{"compound": "Ge3SSeTe", "space_group": "Cm", "system": "Sb substituting for Se, 1 in 4", "method": "DFT (PBE)", "unit-cell edge length a [Å]": 7.455, "lattice constant b [Å]": 3.985, "unit cell dimension c [Å]": 9.832, "mean dopant-site bond length (CN = 3) [Å]": 2.769, "relative change in mean atomic volume [%]": 0.289}
{"compound": "GeHfO4", "space_group": "P63mc", "system": "H-on-O substitution (H_O) (site 1 of 2), on 1 of 24 sublattice sites", "method": "DFT (PBEsol)", "unit-cell edge length a [Å]": 5.999, "unit cell dimension c [Å]": 9.800, "mean dopant-site bond length (CN = 2) [Å]": 1.942, "relative change in mean atomic volume [%]": 0.670}
{"compound": "CuRbO", "space_group": "I4/mmm", "method": "DFT (PBEsol)", "unit-cell edge length a [Å]": 9.420, "unit cell dimension c [Å]": 5.792, "experiment": "a = 9.541, c = 5.812 Å (diffraction)"}
{"compound": "Al2GaInO6", "space_group": "R3", "method": "DFT (PBE)", "unit-cell edge length a [Å]": 5.054, "unit cell dimension c [Å]": 13.74}